Simulation summary

## TiZrVTe6 in Cm, no. 8, -0.8% (001) biaxial strain
rVV10 results
computed bandgap energy: 0.0 eV

## C6H4F8N2O6 in P-1, no. 2, +1.6% biaxial strain parallel to (100), zero out-of-plane strain
rVV10 results
computed smallest direct gap: 4.316 eV

## rocksalt yttrium monotelluride
DFT (PBEsol) results
volume per atom: 28 Å³ per atom
lab value: volume = 28.57 Å³/atom (diffraction)

## Ca2Cu3AlSn4 in P-4m2, no. 115
optB88-vdW results
remark: doubtful: it includes the strain energy of another functional's geometry
formation energy per atom: -0.3 eV per atom